{"compound": "ScZrAu6", "space_group": "P4/mmm", "system": "on the lattice of ScZrRh6", "method": "GGA-PBEsol", "density of electronic states g(E) within roughly 0.2 eV on either side of the Fermi level [states/eV per atom]": 0.837}
{"compound": "GaAl₂N₃", "space_group": "#44", "method": "r²SCAN", "remark": "without LO-TO splitting", "highest Γ-point phonon frequency [cm-1]": 734}
{"compound": "Hf2ZrSeTe5", "space_group": "P3m1", "system": "at 4 GPa", "method": "rVV10", "density of electronic states g(E) within roughly 0.2 eV on either side of the Fermi level [states/eV per atom]": 0.296}
{"compound": "InAl₂P₂N", "space_group": "#44", "method": "GGA-PBEsol", "remark": "doubtful", "ε_∞ (isotropic average)": 8.813, "mean phonon thermal conductivity κ_ph at a temperature of 300 K [W/(m·K)]": 26.02, "isotopically pure lattice thermal conductivity κ_pure at 300 K, averaged over x, y and z [W/(m·K)]": 26.08, "static refractive index n(0) averaged over directions": 2.969}
{"compound": "RbBrF₂", "space_group": "#166", "system": "on the lattice of KBrF2", "method": "DD-RSH-CAM", "remark": "doubtful: a control may not isolate what it is meant to, or may not be quite as described", "calculated lowest direct bandgap [eV]": 7.704}
{"compound": "WRuIr₂", "space_group": "#38", "method": "PET-OMat-S (machine-learned potential)", "volume [Å^3/atom]": 14.6}
{"compound": "SnGeTi₂O₆", "space_group": "#6", "method": "rVV10", "volume [Å^3/atom]": 14.5}
{"compound": "FeSi2", "space_group": "P4/mmm", "system": "+2% uniaxial strain along [001]", "method": "LAK", "volume [Å^3/atom]": 12.5, "observed": "unstrained FeSi2 (P4/mmm): volume 12.47 Å³/atom (diffraction)"}